Computed values

Crystal, Space group, Case, Theory, Result, experiment
molybdenum digermanide, -, "slab model of the (001) surface, ≈12 Å thick, Ge → As substitution at the outermost Ge sites", GGA-PBEsol, density of electronic states g(E) within roughly 0.2 eV on either side of the Fermi level 0.792 states/eV per atom, -
GdN, Fm-3m, -, GGA-PBE, density of electronic states g(E) within roughly 0.2 eV on either side of the Fermi level 0.050 states/eV per atom; spin polarization near the Fermi level 78.88 %; largest single-site spin moment (m_max) 7.124 Bohr magnetons, "GdN (Fm-3m): ordered moment = 7 μB (film, 79.4 nm, for Gd, SQUID saturation magnetisation)"